r2SCAN predicts that Al2 Li1 Os1 [No. 123] has a density of 7.45 g/cm3, an energy relative to competing phases of 71 meV atom⁻¹, an atomisation energy per atom of 4.62 eV per atom and a density of states at the Fermi level of 0.21 per eV per atom.
HSE06 gives YScAu2Sn2 [P-4m2] a theoretical E_g (direct) of 0.29 eV.
r2SCAN+rVV10 gives Cl2 O4 Sr1 [No. 12] a cell volume per atom of 14.9 A^3/atom. Experimentally, Cl2 O4 Sr1 (Ccce) has a volume of 16.28 Å³/atom (293 K, diffraction).
r2SCAN predicts that Na1 O8 P2 Sb1 [No. 12] has a net magnetic moment μ of 0.00 μB/atom.